Calculated properties

At the rev-vdW-DF2 level, GdSi in Pnma (remark: in its own antiferromagnetic order) shows a magnetic moment per atom of 0.00 μB per atom. When GdSi (Pnma) is measured, the saturation moment per atom is 3.65 μB (single crystal, in a saturating field, 4.2 K, pulsed-field magnetization up to 40 T).

According to r2SCAN, α-GaAsO4 has a theoretical E_g (direct) of 4.10 eV.

At the PBEsol level, hexagonal MgB2 shows an effective isotropic shear modulus μ of 123 GPa, a polycrystalline Young's modulus E of 290 GPa, a ν (polycrystalline) of 0.182, a C11 of 432 GPa, a C12 of 61.9 GPa and a C13 of 38.0 GPa. As measured, it has a shear modulus of 115.6 GPa (polycrystal, 295 K, resonant ultrasound spectroscopy), a Young's modulus of 273.5 GPa (ceramic, resonant ultrasound spectroscopy) and a Poisson's ratio of 0.183 (ceramic, resonant ultrasound spectroscopy).

According to r2SCAN+D3, LaOBr in P4/nmm has an enthalpy of formation of -3.33 eV per atom.